Simulation summary

IrPdIn intermetallic [C2/m, no. 12] by PBEsol => longitudinal speed of sound in a polycrystal 4.467 km/s, transverse speed of sound in a polycrystal 2.138 km/s, elastic Debye temperature 284.6 K
BaIrGeO$_{6}$ [P312, no. 149] by LDA (remark: not the ground state; doubtful) => energy of formation -1.99 eV/atom
Br [I4/m, no. 87] by rVV10 (remark: doubtful: two programs disagree under rVV10) => calculated band gap 0.83 eV
ordered TiPtSi$_{0.5}$Ge$_{0.5}$ [P-4m2, no. 115] by r²SCAN => shear modulus (Hill average) 72.20 GPa, Young's modulus (Hill average) 190.3 GPa, highest zone-centre vibration of the computed cell 360.4 cm⁻¹, energy of mixing from TiPtGe and TiPtSi in the F-43m structure -1.258 meV/atom, Poisson's ratio (Hill average) 0.318, longitudinal speed of sound in a polycrystal 5.351 km/s
CuAgHgSnS$_{4}$ [I-4, no. 82] by GAM => lowest optical phonon at the zone centre (negative if imaginary) 38.96 cm⁻¹
ZnTeO$_{4}$ [P2/c, no. 13], ε$_{biax}$ = +2.4% in the (010) plane by MACE-MPA-0 (machine-learned potential) (remark: without LO-TO splitting) => top optical phonon 671 cm-1
ordered AlP$_{0.8}$As$_{0.2}$ [I-4m2, no. 119], [100] axis strained uniaxially by -1.2% by ωB97X (remark: doubtful: the k-mesh, or the interpolation on it, may be too coarse) => calculated smallest direct gap 7.753 eV
CaRhP (calcium rhodium phosphide) [P6$_{3}$/mmc, no. 194], in the unit cell of CaAuP by HSE06 => density of states within about 0.2 eV of the Fermi level 0.485 states/eV per atom, largest spin moment on one atom 0.000 μB
Ca2LaAlO [P4/mmm] by HSE06 => calculated band gap 0.00 eV
Sn$_{3}$Bi$_{2}$Se$_{6}$ (tin bismuth selenide) [P-31m, no. 162] by PBEsol => volume 28.6 Å³/atom
VGeSb [I4mm, no. 107] by HSE06 => energy of formation -0.01 eV/atom
InAlP2 [P-4m2], +3% biaxial strain in the (100) plane by r2SCANh => calculated smallest direct gap 1.954 eV; vs expt.: In0.5Al0.5P (zincblende random alloy, F-43m): smallest direct gap = 2.6 eV (film, low-temperature optical absorption)
Cu3Al [Imm2] by PBEsol => density of states within about 0.2 eV of the Fermi level 0.293 states/eV per atom, mean Fermi velocity 8.834 10⁵ m/s
KAgH3 [I4/mmm] by HSE06 => highest zone-centre vibration of the computed cell 1656 cm⁻¹
TiAlTa$_{2}$C$_{4}$ (titanium aluminum tantalum carbide) [P2/m, no. 10] by HSEsol => volume 10.3 Å³/atom
TeO$_{3}$ [R-3c, no. 167], at 2 gigapascals by r²SCAN => change in volume -1.790 %
Cd$_{6}$Se$_{3}$STe$_{2}$ [C2, no. 5] by r2SCAN+D4 => energy of formation -0.68 eV/atom
ordered Cd$_{0.6}$Zn$_{0.4}$Se$_{0.4}$S$_{0.4}$Te$_{0.2}$ [Imm2, no. 44] by SevenNet-l3i5 (machine-learned potential) => shear modulus (Hill average) 17.27 GPa, Young's modulus (Hill average) 46.53 GPa, highest zone-centre vibration of the computed cell 282.4 cm⁻¹, energy of mixing from Cd3Zn2Se4Te and Cd3Zn2S4Te in the Imm2 structure -2.014 meV/atom, Poisson's ratio (Hill average) 0.347, longitudinal speed of sound in a polycrystal 3.816 km/s
SnGe$_{5}$S$_{2}$Te$_{4}$ [Cm, no. 8] by PET-MAD-S 1.6 (machine-learned potential) => lowest optical phonon at the zone centre (negative if imaginary) 45.55 cm⁻¹
Os6AlSi [P4/mmm] by optB88-vdW => density of states within about 0.2 eV of the Fermi level 1.526 states/eV per atom
chalcopyrite CdSiAs2 [I-42d], +1% biaxial strain in the (100) plane by PBEsol (remark: without LO-TO splitting) => top optical phonon 375 cm-1
MgSmZn intermetallic [P-62m, no. 189] by PBEsol => net moment 2.12 μB/atom
LaGa$_{2}$Al$_{2}$ intermetallic [I4/mmm, no. 139] by r²SCAN => volume 20.3 Å³/atom
LaCo$_{2}$SiAs [I4mm, no. 107] by PBEsol => net moment 0.25 μB/atom
SrCa$_{2}$Au intermetallic [P4mm, no. 99] by BLYP => volume 35.7 Å³/atom
AuIn [P-1] by PBEsol => density of states within about 0.2 eV of the Fermi level 0.287 states/eV per atom, mean Fermi velocity 11.25 10⁵ m/s, Drude plasma energy (mean over directions) 7.399 eV, resistivity times mean free path, ρλ (mean over directions) 11.29 10⁻¹⁶ Ω m²
tetragonal AgInCl4 [I-4] by LDA => energy of formation -0.97 eV/atom
LiClF6 [R-3] by HSE06 (remark: doubtful: it relaxed to a cell whose proportions differ from the given one's by over 8%) => energy of formation -0.97 eV/atom
Zr$_{3}$Te$_{3}$SSe$_{2}$ [Cm, no. 8] by rVV10 => bulk modulus 29 GPa
ScAsO$_{4}$ [Pbcn, no. 60] by PBEsol => mean electronic relative permittivity 4.663, long-wavelength refractive index (mean over directions) 2.159
AgSbSe$_{2}$ [Pnma, no. 62] by r²SCAN (remark: without LO-TO splitting) => top optical phonon 221 cm-1
YZrZn$_{2}$ intermetallic [P4/mmm, no. 123] by r²SCAN => density of states within about 0.4 eV of the Fermi level 0.701 states/eV per atom